Relaxed structures from a DFT study of As on O's site in PbZrO3 (Pbam)

They can include metastable forms and reference structures, such as a clean host or a free molecule. Learned potentials proposed many of the starting structures, and made any amorphous part.

A periodic cell (AsO47Pb16Zr16, charge -1), relaxed in r2SCAN with forces of up to 0.22 eV/Å left:
80
Lattice="-5.9157 0 8.2202 5.9157 0 8.2202 0 11.8259 0" pbc="T T T"
O 0.388 2.645 1.85
O -0.379 9.171 1.842
As 0.003 5.904 2.146
O 0 11.822 2.431
Pb -1.702 4.512 3.975
Pb 1.698 7.3 3.975
Pb 1.191 1.354 4.097
O -1.283 1.786 4.107
O 1.806 3.909 4.124
O -1.8 7.914 4.124
O 1.287 10.033 4.107
Pb -1.189 10.464 4.099
O -2.983 5.94 5.796
O 2.991 5.882 5.797
O 0.001 11.823 5.803
O 0.001 5.912 5.964
O -2.955 0.006 6.059
Zr 4.37 1.489 6.148
Zr 1.479 4.418 6.132
Zr -1.473 7.405 6.132
Zr -4.367 10.333 6.148
O 2.962 11.813 6.056
Zr -1.519 1.475 6.154
Zr -4.441 4.421 6.191
Zr 4.444 7.406 6.192
Zr 1.523 10.346 6.153
O 0.16 2.85 6.43
O -2.808 3.034 6.407
O 3.089 3.022 6.404
O -3.093 8.792 6.406
O 2.811 8.788 6.414
O -0.158 8.975 6.43
Pb -4.675 1.415 8.106
Pb -1.586 4.436 8.068
Pb 1.589 7.391 8.072
Pb 4.676 10.405 8.106
O -1.111 1.069 8.207
O 4.751 1.146 8.22
Pb 1.27 1.545 8.162
O -3.959 4.749 8.222
O 1.771 4.761 8.208
O -1.77 7.061 8.207
O 3.963 7.071 8.223
Pb -1.264 10.275 8.163
O -4.746 10.679 8.219
O 1.115 10.752 8.206
Pb 4.292 4.573 8.27
Pb -4.288 7.258 8.271
O -2.491 3.059 9.858
O 2.497 8.764 9.861
O 0.322 2.731 10.064
O -3.277 8.608 10.149
O -0.316 9.089 10.062
O 3.28 3.214 10.15
Zr -1.462 1.372 10.256
Zr 4.431 1.494 10.267
Zr -4.146 4.13 10.288
Zr 1.442 4.462 10.272
O 0 5.909 10.301
Zr -1.437 7.363 10.272
Zr 4.15 7.693 10.288
Zr -4.43 10.326 10.268
Zr 1.464 10.448 10.257
O 2.971 0.023 10.379
O -2.97 11.8 10.379
O 0.001 11.824 10.729
O -2.804 5.812 10.764
O 2.806 6.011 10.761
Pb 1.139 1.575 12.341
O -1.326 1.849 12.319
O 1.33 9.972 12.319
Pb -1.132 10.249 12.348
O 1.416 4.132 12.355
Pb -1.637 4.521 12.443
Pb 1.643 7.306 12.444
O -1.409 7.689 12.355
O 0.002 11.824 14.062
O 0.002 5.912 14.456
O 0.181 2.824 14.616
O -0.179 9.002 14.618

A periodic cell (AsO47Pb16Zr16, charge +1), relaxed in r2SCAN with forces of up to 0.11 eV/Å left:
80
Lattice="-5.9157 0 8.2202 5.9157 0 8.2202 0 11.8259 0" pbc="T T T"
O 0.164 2.818 1.78
O -0.161 8.97 1.835
O -0.015 11.794 2.403
As 0.133 5.819 3.785
O 1.724 4.067 4.022
Pb 1.168 1.438 4.056
O -1.296 1.743 4.086
Pb -2.02 4.149 4.073
O -1.263 7.299 4.052
Pb 2.053 7.732 4.128
O 1.288 10.06 4.119
Pb -1.126 10.458 4.061
O 0.013 0.025 5.781
O 3.051 5.906 5.872
O -2.91 11.745 5.94
O 2.999 11.817 5.939
O -2.743 5.662 6.012
Zr 4.324 1.548 6.13
Zr 1.387 4.557 6.077
Zr -4.381 10.355 6.105
Zr -1.573 1.45 6.161
Zr -1.496 7.383 6.162
Zr 4.481 7.424 6.24
O -3.205 8.621 6.17
Zr 1.551 10.406 6.204
O 3.001 3.056 6.251
O -2.994 2.926 6.409
O -0.002 3.019 6.368
O 2.897 8.843 6.396
O -0.138 8.944 6.452
O 0.03 6.037 6.761
Pb -1.568 4.56 7.931
Pb -4.729 1.52 8.104
Pb 1.221 1.716 8.121
Pb -4.351 7.412 8.137
O -1.166 1.092 8.175
O 4.677 1.121 8.172
O 1.769 4.549 8.155
O -4.403 4.923 8.236
O 4.519 7.023 8.249
O -1.924 7.207 8.199
Pb 1.35 7.369 8.241
Pb -1.2 10.268 8.188
Pb 4.713 10.324 8.204
O -4.678 10.653 8.18
O 1.196 10.764 8.216
Pb 4.095 4.46 8.338
O -0.076 8.902 9.802
O -2.834 2.946 9.907
O 0.156 2.817 9.984
O 0.112 6.036 10.03
O 3.034 2.97 10.075
Zr -4.27 4.257 10.136
O 2.807 8.781 10.148
Zr -1.51 1.426 10.212
Zr 4.37 1.444 10.222
Zr 1.381 4.457 10.225
Zr -1.479 7.373 10.214
Zr 4.285 7.51 10.217
O -3.061 8.797 10.198
Zr -4.373 10.366 10.236
O 3.106 5.744 10.324
Zr 1.498 10.403 10.26
O -2.973 0.011 10.425
O 2.992 11.763 10.462
O -2.833 5.827 10.573
O -0.023 11.789 10.684
Pb 1.092 1.546 12.313
O -1.315 1.864 12.279
O 1.259 4.327 12.302
O -1.111 7.605 12.304
O 1.203 9.897 12.296
Pb -1.762 4.466 12.383
Pb 1.307 7.434 12.385
Pb -1.215 10.44 12.421
O 0.038 0.051 13.961
O 0.269 6.205 14.301
Zr 1.391 4.475 14.395
O 0.079 2.906 14.609
O -0.19 9.079 14.624

A periodic cell (AsO47Pb16Zr16, charge +1, atomic moments summing to 1.3 μB), relaxed in r2SCAN with forces of up to 0.24 eV/Å left:
80
Lattice="-5.9157 0 8.2202 5.9157 0 8.2202 0 11.8259 0" pbc="T T T"
O 0.36 2.69 1.837
O -0.38 9.161 1.85
As 0.02 5.936 2.306
O 0.015 0.008 2.45
Pb 1.205 1.348 4.097
O -1.32 1.828 4.108
O 1.817 3.921 4.11
Pb -1.886 4.391 4.08
Pb 1.884 7.471 4.103
O -1.81 7.907 4.113
O 1.327 9.991 4.107
Pb -1.199 10.462 4.097
O 0.015 0.009 5.755
O -2.948 5.9 5.795
O 2.987 5.902 5.799
O 0.019 5.928 5.993
O 2.948 0.006 6.051
Zr 4.377 1.472 6.123
Zr 1.463 4.422 6.101
Zr -1.451 7.405 6.103
Zr -4.382 10.354 6.124
O -2.926 11.801 6.057
Zr -1.505 1.455 6.164
Zr -4.466 4.427 6.221
Zr 4.475 7.405 6.229
Zr 1.509 10.371 6.169
O 0.173 2.856 6.425
O -2.766 3.068 6.387
O 3.171 3.104 6.443
O -3.201 8.69 6.411
O 2.744 8.728 6.36
O -0.188 8.993 6.399
Pb -1.586 4.437 8.033
Pb 1.58 7.374 8.043
Pb -4.686 1.41 8.101
Pb 4.679 10.427 8.108
O -1.089 1.048 8.201
O 4.758 1.156 8.209
Pb 1.27 1.55 8.184
Pb 4.173 4.423 8.216
O -4.054 4.76 8.228
O 1.79 4.759 8.195
O -1.782 7.098 8.193
O 4.056 7.089 8.233
Pb -4.172 7.393 8.215
Pb -1.275 10.288 8.183
O -4.757 10.656 8.209
O 1.096 10.749 8.202
O -2.507 3.02 9.77
O 2.467 8.763 9.823
O 0.308 2.761 10.072
O 3.259 3.182 10.095
O -3.272 8.627 10.115
O -0.34 9.105 10.101
Zr -1.459 1.366 10.256
Zr 4.438 1.484 10.265
Zr -4.098 4.091 10.266
Zr 1.437 4.474 10.257
Zr -1.434 7.36 10.253
Zr 4.098 7.733 10.268
Zr -4.434 10.339 10.263
Zr 1.466 10.46 10.257
O 2.992 0.005 10.373
O 0.018 5.933 10.362
O -2.956 11.787 10.378
O 0.019 0.017 10.719
O -2.841 5.811 10.684
O 2.891 5.983 10.689
Pb 1.158 1.569 12.328
O -1.346 1.859 12.309
O 1.592 4.104 12.342
O -1.59 7.721 12.343
O 1.348 9.974 12.311
Pb -1.156 10.244 12.312
Pb -1.641 4.54 12.442
Pb 1.649 7.322 12.458
O 0.021 0.021 14.076
O 0.021 5.932 14.301
O 0.184 2.833 14.583
O -0.201 9.019 14.57

A periodic cell (AsO47Pb16Zr16, charge +3), relaxed in r2SCAN with forces of up to 0.21 eV/Å left:
80
Lattice="-5.9157 0 8.2202 5.9157 0 8.2202 0 11.8259 0" pbc="T T T"
O -0.072 8.897 1.797
O 0.173 2.72 1.907
As 1.524 6.978 2.235
O -0.107 11.715 2.439
Pb 1.177 1.359 4.023
O -1.416 1.819 4.119
O 1.672 4.078 4.08
Pb -1.826 4.409 4.07
O -1.252 7.471 4.078
O 1.289 9.97 4.117
Pb -1.179 10.393 4.093
Pb 1.254 7.559 4.838
O 2.977 5.894 5.833
O -0.073 11.742 5.78
O 2.898 0.046 5.96
O -2.995 11.817 6.014
Zr 1.401 4.364 6.147
O -2.816 5.733 6.053
O 0.098 5.96 6.116
Zr -1.631 7.384 6.125
Zr 4.36 1.45 6.187
Zr -1.559 1.454 6.151
Zr 4.33 7.379 6.185
O 2.816 8.769 6.207
Zr 1.516 10.448 6.216
O 3.157 3.129 6.312
O -3.179 8.7 6.304
O 0.02 8.767 6.309
O 0.082 2.856 6.441
O -2.866 3.006 6.447
Pb -4.706 7.383 7.681
Pb -1.727 4.469 8.029
O -1.202 1.087 8.223
O 4.699 1.149 8.227
Pb -4.699 1.366 8.164
O 1.708 4.617 8.211
O -4.335 4.692 8.237
O 4.551 7.041 8.231
O -1.454 7.172 8.225
O -4.686 10.672 8.236
O 1.211 10.684 8.224
Pb 1.194 1.578 8.26
Pb 4.086 4.418 8.311
Pb 1.078 7.308 8.342
Pb 4.756 10.289 8.26
Pb -1.251 10.388 8.3
O -2.711 3.089 9.946
O 0.1 8.745 9.968
O 0.205 2.748 10.126
O 3.103 3.045 10.052
O 2.877 8.849 10.111
Zr -4.351 4.129 10.218
O -2.514 9.395 10.172
Zr -1.559 1.411 10.276
Zr 4.319 1.432 10.29
Zr 1.402 4.414 10.27
Zr -1.565 7.534 10.258
Zr 4.261 7.5 10.259
Zr -4.36 10.312 10.3
Zr 1.483 10.381 10.295
O -3.243 0.254 10.449
O 3.158 5.757 10.42
O 0.099 6.001 10.357
O 2.836 0.047 10.484
O -2.908 5.829 10.509
O -0.243 11.599 10.513
Pb 1.141 7.418 12.182
O -1.367 1.774 12.314
O 1.71 4.128 12.327
O -1.222 7.707 12.323
O 1.17 9.95 12.326
Pb -1.333 10.361 12.332
Pb 1.137 1.576 12.368
Pb -1.81 4.333 12.492
O -0.036 11.806 14.116
O 0.174 6.065 14.227
Zr 1.496 10.397 14.326
O 0.142 2.808 14.447
Zr 1.415 4.371 14.412
O -0.111 8.919 14.747

A periodic cell (AsO47Pb16Zr16, atomic moments summing to 0.6 μB), relaxed in r2SCAN with forces of up to 0.35 eV/Å left:
80
Lattice="-5.9157 0 8.2202 5.9157 0 8.2202 0 11.8259 0" pbc="T T T"
O 0.401 2.634 1.847
O -0.389 9.176 1.845
Zr -1.473 1.489 2.05
Zr 1.475 10.334 2.053
As 0.001 5.891 2.172
O -0.002 11.822 2.47
Pb -1.803 4.449 3.982
Pb 1.782 7.358 3.973
Pb 1.204 1.365 4.105
O -1.299 1.828 4.114
O 1.758 3.948 4.119
O -1.762 7.877 4.122
O 1.302 10 4.114
Pb -1.201 10.457 4.108
O 0.003 0.001 5.77
O -2.975 5.927 5.806
O 2.987 5.887 5.809
O 0.005 5.915 6.009
Zr 4.372 1.476 6.134
Zr 1.463 4.42 6.127
Zr -1.456 7.399 6.127
Zr -4.371 10.349 6.135
O -2.939 11.818 6.055
O 2.95 11.821 6.054
Zr -1.515 1.47 6.162
Zr -4.456 4.422 6.213
Zr 4.456 7.4 6.211
Zr 1.519 10.351 6.16
O 0.164 2.849 6.44
O -2.789 3.055 6.418
O 3.125 3.062 6.402
O -3.142 8.742 6.414
O 2.793 8.767 6.427
O -0.168 8.979 6.435
Pb -4.671 1.415 8.099
Pb -1.589 4.44 8.054
Pb 1.596 7.386 8.058
Pb 4.672 10.403 8.102
O -1.098 1.056 8.208
O 4.749 1.16 8.221
Pb 1.269 1.537 8.174
Pb 4.224 4.476 8.238
O 1.798 4.747 8.213
O -4.028 4.763 8.239
O -1.796 7.076 8.214
O 4.033 7.058 8.24
Pb -4.207 7.36 8.233
Pb -1.264 10.286 8.178
O -4.745 10.663 8.222
O 1.101 10.767 8.206
O -2.496 3.043 9.819
O 2.506 8.788 9.815
O 0.321 2.73 10.083
O 3.291 3.223 10.146
O -3.285 8.601 10.143
O -0.312 9.089 10.078
Zr -1.468 1.364 10.258
Zr -4.117 4.109 10.285
Zr 1.429 4.468 10.267
O -0.003 5.905 10.323
Zr -1.423 7.356 10.274
Zr 4.118 7.715 10.289
Zr 1.47 10.46 10.257
O 2.972 0.035 10.388
O -2.972 11.791 10.386
O 0 11.823 10.721
O -2.79 5.799 10.757
O 2.788 6.029 10.753
Pb 1.151 1.577 12.324
O -1.335 1.84 12.313
O 1.34 9.98 12.314
Pb -1.147 10.245 12.332
O 1.526 4.106 12.352
O -1.499 7.712 12.354
Pb -1.626 4.526 12.47
Pb 1.629 7.302 12.473
O 0.003 11.823 14.078
O 0.007 5.915 14.341
O 0.178 2.828 14.606
O -0.18 9 14.608

A periodic cell (AsO47Pb16Zr16, charge +2, atomic moments summing to 0.7 μB), relaxed in r2SCAN with forces of up to 0.17 eV/Å left:
80
Lattice="-5.9157 0 8.2202 5.9157 0 8.2202 0 11.8259 0" pbc="T T T"
O 0.177 2.816 1.786
O -0.159 8.967 1.833
O -0.017 11.793 2.423
As 0.156 5.78 3.809
Pb 1.177 1.458 4.041
O 1.703 4.078 4.017
O -1.301 1.779 4.094
Pb -2.044 4.139 4.081
O -1.181 7.27 4.054
Pb 2.031 7.793 4.147
O 1.293 10.045 4.119
Pb -1.142 10.452 4.065
O 0.018 0.022 5.761
O 3.053 5.896 5.86
O -2.901 11.737 5.942
O -2.743 5.672 5.992
O 3.003 11.811 5.96
Zr 4.332 1.545 6.128
Zr 1.41 4.541 6.108
O -3.22 8.607 6.139
Zr -4.385 10.359 6.103
Zr -1.561 1.441 6.164
O 3.021 3.069 6.241
Zr -1.504 7.389 6.169
Zr 4.477 7.406 6.249
Zr 1.538 10.424 6.205
O 2.855 8.796 6.265
O -2.955 2.953 6.353
O 0.02 3.01 6.4
O -0.148 8.95 6.461
O 0.034 6.038 6.769
Pb -1.553 4.545 7.912
Pb -4.733 1.508 8.103
Pb 1.221 1.691 8.139
Pb -4.354 7.421 8.132
O -1.147 1.083 8.175
O 4.692 1.123 8.181
O 1.802 4.559 8.173
O -4.404 4.931 8.222
O -1.936 7.23 8.201
Pb 1.33 7.387 8.239
Pb -1.204 10.263 8.208
Pb 4.726 10.325 8.203
O -4.688 10.649 8.182
O 1.204 10.74 8.218
O 4.505 7.026 8.259
Pb 4.127 4.457 8.36
O -0.077 8.888 9.815
O -2.809 2.947 9.892
O 0.174 2.815 9.995
O 3.063 2.992 10.124
Zr -4.242 4.247 10.114
O 0.111 6.032 10.073
Zr -1.504 1.419 10.217
Zr 4.375 1.44 10.227
Zr 1.389 4.458 10.216
Zr -1.492 7.362 10.215
Zr 4.281 7.512 10.226
O 2.802 8.773 10.188
Zr -4.38 10.373 10.236
O -3.075 8.787 10.257
Zr 1.498 10.401 10.264
O -2.984 0.019 10.418
O 3.13 5.745 10.361
O 2.99 11.766 10.474
O -2.853 5.821 10.566
O -0.023 11.781 10.668
Pb 1.105 1.523 12.303
O -1.316 1.847 12.282
O 1.423 4.265 12.301
O -1.241 7.631 12.31
O 1.188 9.904 12.3
Pb -1.776 4.477 12.393
Pb 1.29 7.463 12.379
Pb -1.225 10.443 12.426
O 0.041 0.047 13.986
O 0.241 6.176 14.243
Zr 1.391 4.471 14.403
O 0.091 2.903 14.602
O -0.193 9.063 14.621

A periodic cell (AsO47Pb16Zr16, charge +5), relaxed in r2SCAN with forces of up to 0.15 eV/Å left:
80
Lattice="-5.9157 0 8.2202 5.9157 0 8.2202 0 11.8259 0" pbc="T T T"
O 0.083 2.963 1.788
O -0.064 8.873 1.801
O -0.01 11.823 2.499
As -0.031 5.928 3.983
Pb 1.148 1.43 4.071
O -1.341 1.845 4.102
Pb -2.101 4.033 4.091
O 1.3 4.447 4.07
O -1.302 7.438 4.08
O 1.392 9.963 4.104
Pb -1.128 10.387 4.122
Pb 2.072 7.72 4.176
O 0.045 0.02 5.688
O -0.026 5.908 5.733
O -3.032 5.95 5.88
O 3.007 5.913 5.931
O -2.884 11.755 5.986
O 3.034 11.757 5.975
Zr 4.388 1.449 6.108
Zr -4.367 10.342 6.139
Zr -1.521 1.426 6.185
Zr 1.636 4.378 6.2
Zr -1.632 7.456 6.223
Zr 1.544 10.386 6.199
O -2.886 3.032 6.263
Zr -4.429 4.458 6.281
Zr 4.481 7.333 6.302
O 2.809 8.716 6.311
O 3.027 2.974 6.402
O -0.131 8.945 6.433
O 0.088 2.913 6.459
O -3.095 8.787 6.5
Pb -4.699 1.383 8.111
Pb -1.212 4.26 8.126
Pb 1.262 7.555 8.107
O -1.201 1.098 8.197
O 4.722 1.157 8.213
Pb 1.222 1.497 8.232
O 1.279 4.894 8.156
O -1.303 6.957 8.166
Pb -1.26 10.301 8.239
Pb 4.691 10.341 8.192
O -4.738 10.726 8.219
O 1.188 10.718 8.197
Pb 4.647 4.211 8.27
O -4.692 4.886 8.282
O 4.685 6.938 8.298
Pb -4.437 7.452 8.467
O 0.073 2.942 9.883
O -0.061 8.877 9.944
O 2.85 8.862 9.853
O -2.756 3.064 9.958
O -3.003 8.847 10.048
Zr 4.372 1.421 10.245
O 3.048 3.054 10.186
Zr -4.215 4.288 10.199
Zr 1.465 4.469 10.168
Zr -1.455 7.349 10.202
Zr 4.216 7.547 10.183
Zr -1.506 1.42 10.287
O -3.18 6.098 10.329
Zr -4.359 10.377 10.256
Zr 1.491 10.386 10.286
O -3.051 0.106 10.416
O 2.93 5.947 10.516
O 2.978 11.797 10.453
O 0.042 0.046 10.568
O -0.052 5.876 10.664
Pb 1.217 1.38 12.31
O -1.242 1.868 12.31
O 1.471 4.141 12.327
O -1.598 7.743 12.319
O 1.298 10.022 12.323
Pb -1.237 4.468 12.435
Pb 1.437 7.137 12.354
Pb -1.164 10.239 12.474
O 0.02 5.949 13.97
O 0.127 0.134 14.105
O -0.226 9.064 14.536
O -0.038 3.049 14.664

A periodic cell (AsO47Pb16Zr16, charge +4, atomic moments summing to 0.7 μB), relaxed in r2SCAN with forces of up to 0.14 eV/Å left:
80
Lattice="-5.9157 0 8.2202 5.9157 0 8.2202 0 11.8259 0" pbc="T T T"
O 0.033 2.918 1.845
O -0.1 8.904 1.85
As 1.364 7.227 2.079
Zr 1.486 10.452 2.09
O -0.008 11.805 2.415
O -1.366 1.811 4.113
O 1.639 4.193 4.078
Pb -1.778 4.416 4.137
O -1.251 7.426 4.055
O 1.316 10.039 4.131
Pb -1.16 10.415 4.105
Pb 1.125 1.485 4.272
Pb 1.386 7.54 4.8
O -0.106 11.747 5.78
O 2.993 5.912 5.903
O -3.083 0.104 6
O 2.788 0.169 6.031
O -2.88 5.845 6.104
Zr -1.541 7.42 6.088
Zr 4.36 1.45 6.162
Zr -1.567 1.459 6.182
Zr 1.433 4.4 6.174
O 0.061 5.924 6.155
Zr 4.377 7.389 6.225
Zr 1.541 10.422 6.209
O 0.224 2.752 6.315
O 3.204 3.172 6.267
O -3.009 8.847 6.269
O 2.939 8.878 6.299
O -2.759 3.112 6.378
O -0.01 8.859 6.355
Pb -4.507 7.284 7.546
Pb -1.752 4.557 8.014
Pb -4.732 1.428 8.142
O -1.154 1.091 8.213
O 4.734 1.108 8.211
Pb 1.235 1.53 8.249
O -4.285 4.683 8.227
O 1.714 4.717 8.218
O -1.396 7.142 8.22
Pb -1.263 10.324 8.177
Pb 4.771 10.291 8.173
O -4.726 10.715 8.212
O 1.138 10.707 8.234
Pb 4.158 4.461 8.345
O 4.53 7.053 8.264
Pb 1.136 7.244 8.256
O 3.012 2.95 9.997
O -2.821 2.956 10.006
O -0.318 9.064 10.038
O 0.143 2.839 10.082
O 2.61 8.633 10.134
Zr -4.327 4.134 10.224
O -3.333 8.538 10.166
Zr -1.484 1.41 10.275
Zr 4.347 1.452 10.279
Zr 1.447 4.363 10.272
O 0.216 6.09 10.347
Zr -1.427 7.369 10.283
Zr 4.192 7.502 10.256
Zr 1.487 10.393 10.278
O 3.288 5.662 10.406
O -3.085 5.995 10.44
O -2.817 11.648 10.356
O 2.992 11.728 10.463
O 0.033 0.012 10.697
O -1.376 1.827 12.322
O 1.732 4.201 12.323
Pb 1.214 7.403 12.284
O -1.198 7.633 12.341
O 1.21 9.909 12.319
Pb -1.231 10.336 12.291
Pb 1.168 1.471 12.353
Pb -1.8 4.337 12.546
O -0.106 11.739 14.031
O 0.1 5.951 14.246
Zr 1.515 10.383 14.327
Zr 1.415 4.344 14.381
O 0.208 2.736 14.505
O -0.031 8.886 14.693

A periodic cell (AsO47Pb16Zr16, charge +7), relaxed in r2SCAN with forces of up to 0.22 eV/Å left:
80
Lattice="-5.9157 0 8.2202 5.9157 0 8.2202 0 11.8259 0" pbc="T T T"
O -0.051 8.943 1.734
O 0.206 2.744 1.779
O 0.17 5.962 2.319
O 0.023 11.761 2.493
Pb 1.175 1.339 4.097
O -1.309 1.788 4.062
O 1.429 4.723 4.06
As 0.367 6.222 4.074
O -1.066 7.314 4.065
O 1.488 10.038 4.116
Pb -1.271 10.476 4.127
Pb -1.955 4.153 4.167
Pb 2.192 8.019 4.169
O 0.031 11.782 5.68
O -2.93 5.907 5.754
O 0.044 5.898 5.798
O -2.804 11.715 5.942
O 3.008 11.819 6.004
O -3.075 8.689 6.096
Zr -4.322 10.338 6.088
Zr -1.492 1.477 6.159
Zr 4.421 1.452 6.156
O -2.84 3.027 6.169
Zr 1.61 4.319 6.237
O 2.855 8.738 6.246
Zr 1.529 10.44 6.245
O 0.192 2.813 6.313
Zr -4.372 4.439 6.286
O 3.009 5.903 6.334
Zr -1.54 7.431 6.299
O 3.117 3.018 6.521
O -0.058 8.885 6.477
Pb 1.623 7.378 7.966
Pb -4.672 1.356 8.057
Pb 4.433 4.346 8.101
O 4.812 1.05 8.212
O -1.199 1.143 8.205
O 1.231 4.778 8.174
O 4.719 7.019 8.247
Pb 4.711 10.29 8.162
Pb -1.201 10.456 8.223
O -4.614 10.658 8.171
O 1.164 10.799 8.224
Pb 1.262 1.553 8.269
O -4.311 4.912 8.309
O -1.625 6.936 8.251
Pb -4.567 7.511 8.337
Pb -1.253 4.37 8.358
O 2.934 8.875 9.865
O 0.14 2.864 10
O 3.103 3.067 10.033
O -0.015 8.929 9.953
Zr 4.378 1.435 10.227
O -2.657 3.29 10.24
Zr -4.442 4.177 10.162
Zr 1.522 4.468 10.228
Zr -1.257 7.486 10.185
Zr 4.331 7.485 10.165
O -3.122 8.568 10.243
Zr -4.396 10.406 10.213
Zr -1.512 1.476 10.298
Zr 1.574 10.359 10.271
O -2.994 0.071 10.389
O -0.279 5.684 10.431
O 2.881 6.01 10.443
O 2.989 11.819 10.486
O -0.022 0.003 10.619
Pb 1.27 1.428 12.249
O -1.23 1.859 12.349
O 1.435 4.164 12.311
Pb -1.171 4.366 12.325
O -1.63 7.447 12.287
O 1.312 10.034 12.281
Pb -1.086 10.507 12.385
Pb 1.607 7.233 12.543
O 0.114 0.062 14.039
O 0.133 5.959 14.079
Zr -1.346 7.311 14.431
O -0.085 8.952 14.579
O 0.048 3.02 14.731

A periodic cell (AsO47Pb16Zr16, charge +6, atomic moments summing to 0.8 μB), relaxed in r2SCAN with forces of up to 0.16 eV/Å left:
80
Lattice="-5.9157 0 8.2202 5.9157 0 8.2202 0 11.8259 0" pbc="T T T"
O 0.016 8.864 1.73
O 0.203 2.724 1.764
O -0.018 5.798 2.352
O -0.054 11.711 2.427
O 1.515 4.703 4.04
O -1.366 1.769 4.068
As 0.356 6.241 4.057
O -1.147 7.357 4.066
O 1.396 10.108 4.124
Pb 1.204 1.298 4.195
Pb -1.95 4.137 4.173
Pb 2.29 8.052 4.166
Pb -1.131 10.358 4.167
O -0.075 5.779 5.747
O -0.016 11.761 5.727
O -2.975 5.932 5.799
O 2.889 0.117 5.965
Zr -4.327 10.357 6.085
O -2.84 11.742 6.06
Zr -1.501 1.473 6.158
Zr 4.425 1.458 6.154
O 0.251 2.761 6.207
O -2.808 3.056 6.197
Zr 1.601 4.324 6.195
O -3.049 8.728 6.167
Zr -4.379 4.431 6.3
O 2.898 6.028 6.268
Zr -1.545 7.422 6.271
Zr 1.555 10.42 6.269
O -0.037 8.882 6.433
O 2.966 8.862 6.362
O 3.171 3.095 6.47
Pb 1.661 7.341 7.975
Pb -4.674 1.355 8.062
O 4.769 1.089 8.205
O -1.166 1.18 8.214
Pb 4.463 4.291 8.16
O 1.227 4.739 8.156
O -1.55 6.897 8.227
Pb 4.734 10.274 8.171
Pb -1.211 10.473 8.189
O -4.611 10.662 8.183
O 1.163 10.833 8.227
Pb 1.307 1.539 8.261
Pb -1.308 4.452 8.321
O -4.265 4.87 8.331
O 4.67 6.991 8.255
Pb -4.594 7.545 8.278
O 0.082 8.873 9.886
O 3.021 8.973 9.903
O 3.156 3.135 10.022
O 0.248 2.751 10.119
Zr 4.384 1.409 10.245
O -2.628 3.295 10.235
Zr -4.447 4.155 10.192
Zr 1.506 4.467 10.215
Zr -1.222 7.505 10.175
Zr 4.317 7.471 10.181
O -2.996 8.681 10.182
Zr -4.378 10.403 10.211
Zr -1.521 1.485 10.276
Zr 1.575 10.366 10.276
O -3.014 0.095 10.394
O 2.815 0.152 10.401
O -0.338 5.609 10.381
O 2.764 6.096 10.393
O -0.094 11.764 10.63
Pb 1.251 1.507 12.149
O -1.246 1.851 12.343
O 1.436 4.19 12.313
Pb -1.205 4.369 12.314
O -1.389 7.474 12.283
O 1.292 10.005 12.287
Pb -1.106 10.531 12.35
Pb 1.559 7.235 12.552
O 0.018 11.8 14.07
O 0.093 5.901 14.154
Zr -1.352 7.304 14.432
O 0.09 2.959 14.729
O 0.019 8.851 14.702

A periodic cell (AsO47Pb16Zr16, charge -1), relaxed in r2SCAN:
80
Lattice="-5.9157 0 8.2202 5.9157 0 8.2202 0 11.8259 0" pbc="T T T"
O -0.137 8.994 1.884
O 0.167 2.837 1.968
Zr -1.405 7.406 2.044
Zr 1.422 4.503 2.07
O 0.009 5.922 2.234
Zr 1.544 10.356 2.445
O -0.037 11.794 2.652
Pb -1.761 4.47 4.028
Pb 1.152 1.569 4.144
O -1.344 1.927 4.126
O 1.652 4.125 4.128
Pb 1.817 7.336 4.12
O -1.587 7.594 4.096
Pb -1.249 10.377 4.21
O 1.212 9.777 4.329
O -2.934 11.815 5.546
O -0.031 11.788 5.813
O -2.892 5.818 5.859
O 3 5.85 5.889
O 2.977 11.797 5.987
Zr -1.565 1.44 6.133
Zr 4.394 1.459 6.144
O 0.023 5.91 6.104
O -3.164 8.691 6.062
Zr 1.419 4.436 6.169
Zr -1.425 7.357 6.163
Zr 1.564 10.35 6.251
O 0.144 2.815 6.402
O 3.114 3.038 6.385
O 2.782 8.698 6.424
O -2.835 3.014 6.459
O -0.172 8.948 6.502
O -1.276 1.133 8.221
O 4.735 1.212 8.222
Pb 1.147 1.556 8.216
Pb -4.637 1.874 8.222
Pb -1.834 4.375 8.215
Pb 4.139 4.388 8.216
O -4.235 4.696 8.22
O 1.782 4.694 8.219
O 4.19 7.006 8.22
O -1.878 7.284 8.218
Pb 1.758 7.381 8.223
Pb -4.226 7.854 8.212
Pb -1.225 10.196 8.216
Pb 4.868 10.359 8.221
O 1.18 10.759 8.22
As -4.262 10.929 8.215
O -0.172 8.948 9.931
O 0.148 2.812 10.04
O -2.83 3.021 9.984
O 2.786 8.704 10.014
O 3.12 3.046 10.059
Zr 1.561 10.349 10.189
Zr -1.565 1.442 10.306
Zr 4.391 1.458 10.296
Zr 1.417 4.438 10.268
O 0.017 5.908 10.336
Zr -1.429 7.36 10.275
O -3.162 8.694 10.373
O 2.992 5.858 10.549
O 2.971 11.801 10.457
O -2.897 5.825 10.583
O -0.032 11.789 10.63
O -2.939 11.822 10.887
O 1.202 9.772 12.109
Pb -1.254 10.379 12.232
Pb 1.153 1.565 12.287
O -1.345 1.926 12.315
O 1.65 4.127 12.311
Pb 1.813 7.33 12.326
O -1.586 7.598 12.343
Pb -1.761 4.471 12.397
O -0.036 11.794 13.785
Zr 1.545 10.357 13.989
O 0.015 5.925 14.206
Zr 1.422 4.499 14.369
Zr -1.405 7.404 14.396
O 0.164 2.837 14.479
O -0.137 8.992 14.556
